- tetragonal MgGa<sub>2</sub>SnN<sub>4</sub> in I-42m, no. 121: r2SCAN meta-GGA average volume per atom 12.6 A^3/atom
- monoclinic Ti<sub>8</sub>C<sub>3</sub>N<sub>2</sub> in C2/m, no. 12: r2SCAN meta-GGA average volume per atom 12.0 A^3/atom
- monoclinic Cs<sub>2</sub>AgHg<sub>2</sub>Br<sub>8</sub> in C2/m, no. 12: r2SCAN+rVV10 average volume per atom 33.6 A^3/atom
- tetragonal Ta<sub>4</sub>NiAl in P4/mcc, no. 124: r2SCAN meta-GGA average volume per atom 16.4 A^3/atom
- tetragonal CuMg<sub>2</sub>InTe<sub>4</sub> in I-42m, no. 121: r2SCAN+rVV10 average volume per atom 31.8 A^3/atom
- CaMnSi2O6 in C2/c: r2SCAN+U+rVV10 average volume per atom 11.4 A^3/atom [measured: volume = 11.65 Å³/atom (diffraction)]
- AsTeS2 in P1: vdW-DF3-opt2 average volume per atom 26.6 A^3/atom
- monoclinic Sc<sub>3</sub>TeSe in P2<sub>1</sub>/m, no. 11: r2SCAN meta-GGA average volume per atom 22.6 A^3/atom
- HfTi3TaN4 in Cm: r2SCAN meta-GGA average volume per atom 11.1 A^3/atom
- monoclinic Fe<sub>2</sub>MoO<sub>4</sub> in Cm, no. 8: r2SCAN meta-GGA average volume per atom 11.0 A^3/atom
- tetragonal HfPt<sub>12</sub>Sn<sub>3</sub> in P4/mmm, no. 123: r2SCAN meta-GGA average volume per atom 16.3 A^3/atom
- orthorhombic HfMoSi in Pnma, no. 62: r2SCAN meta-GGA average volume per atom 16.4 A^3/atom
- rhombohedral RbTaO<sub>3</sub> in R3m, no. 160: r2SCAN meta-GGA average volume per atom 13.2 A^3/atom [measured: RbTaO3 (C2/m): volume = 16.53 Å³/atom (diffraction)]
- orthorhombic Ta<sub>6</sub>W<sub>5</sub>Ir in Immm, no. 71: r2SCAN meta-GGA average volume per atom 16.6 A^3/atom
- orthorhombic MgCd<sub>2</sub>MnTe<sub>4</sub> in Pmm2, no. 25: r2SCAN meta-GGA average volume per atom 34.0 A^3/atom
- trigonal CsMo<sub>3</sub>Cl<sub>7</sub> in P-31c, no. 163: r2SCAN+rVV10 average volume per atom 26.4 A^3/atom
- Cd3ZnTe4 in I-42m: HSE06+D3 average volume per atom 31.9 A^3/atom
- Ce3GaN in Pm-3m: r2SCAN meta-GGA average volume per atom 23.2 A^3/atom
- CaNi4Ga2 in I4/mcm: r2SCAN meta-GGA average volume per atom 14.2 A^3/atom
- orthorhombic SmFe2Al in Pmma, No. 51: r2SCAN meta-GGA average volume per atom 17.9 A^3/atom
- tetragonal Ta<sub>8</sub>Mn in I4/mmm, no. 139: r2SCAN meta-GGA average volume per atom 17.5 A^3/atom
- CuZnAuSnSe4 in I-4: r2SCAN+rVV10 average volume per atom 24.1 A^3/atom
- Zn3WN4 in Pmn21: r2SCAN meta-GGA average volume per atom 12.2 A^3/atom
- Ag2BeGeS4 in I-4: r2SCAN meta-GGA average volume per atom 19.8 A^3/atom
- rock-salt SrTe in Fm-3m, no. 225: r2SCAN+rVV10 average volume per atom 37.1 A^3/atom
- Rh2Si in I4/mcm: r2SCAN meta-GGA average volume per atom 13.2 A^3/atom
- Ca4Al6O13 in I-43m: r2SCAN+rVV10 average volume per atom 14.7 A^3/atom [measured: volume = 15.12 Å³/atom (diffraction)]
- 2H-AuAlO2 in P63/mmc: r2SCAN meta-GGA average volume per atom 11.1 A^3/atom
- Sc4Rh3Cu in P4/mmm: r2SCAN meta-GGA average volume per atom 16.7 A^3/atom
- cubic Au<sub>2</sub>ZrGa in Fm-3m, no. 225: r2SCAN meta-GGA average volume per atom 18.1 A^3/atom
- rhombohedral Bi<sub>5</sub>CoFe<sub>4</sub>O<sub>15</sub> in R3c, no. 161: r2SCAN meta-GGA average volume per atom 12.2 A^3/atom
- hexagonal LiPd in P-6m2, no. 187: r2SCAN meta-GGA average volume per atom 13.7 A^3/atom [measured: volume = 13.76 Å³/atom (diffraction)]